First-principles data

In the lab, SrCr2As2 (I4/mmm) shows an ordered moment of 1.9 μB (polycrystal, for Cr, 12 K, neutron powder diffraction). PBE predicts that SrCr2As2 (I4/mmm) has a density of states within about 0.2 eV of the Fermi energy of 0.689 states/eV per atom and a largest single-site spin moment (m_max) of 2.487 μB.

LDA predicts that tetragonal La₂VRuO₆ (P4/mmm) (remark: not the ground state; doubtful) has a density of states within about 0.2 eV of the Fermi energy of 0.511 states/eV per atom.

PBEsol gives tetragonal PbSnO₂Se (I4mm) a density of states within about 0.2 eV of the Fermi energy of 0.412 states/eV per atom.

PBE predicts that B2 CoAl (Pm3̄m) has a density of states within about 0.2 eV of the Fermi energy of 0.452 states/eV per atom, a mean carrier speed at the Fermi energy of 3.060 10⁵ m/s and a largest single-site spin moment (m_max) of 0.000 μB.

PBE predicts that monoclinic SrCaAl₄Si₄ (P2/m) (biaxial ε_∥ = -3%, (001) plane) (remark: doubtful) has a density of states within about 0.2 eV of the Fermi energy of 0.098 states/eV per atom.

r²SCAN predicts that hexagonal V₂NbN₃ (P6̄) (biaxial ε_∥ = +2.25%, (0001) plane) (remark: doubtful: the average over energy may be far from the value at the Fermi level itself, and can even change the other way) has a density of states within about 0.2 eV of the Fermi energy of 0.256 states/eV per atom.

LDA gives hexagonal Co₄NiGe (P6̄m2) (under an applied pressure of 2.5 GPa) a density of states within about 0.2 eV of the Fermi energy of 1.429 states/eV per atom, a spin polarization P close to the Fermi level of -66.62 % and a largest single-site spin moment (m_max) of 1.366 μB.

PBEsol predicts that hexagonal AuNiO₂ (P6₃/mmc) has a density of states within about 0.2 eV of the Fermi energy of 0.570 states/eV per atom, a spin polarization P close to the Fermi level of 53.43 % and a largest single-site spin moment (m_max) of 0.556 μB.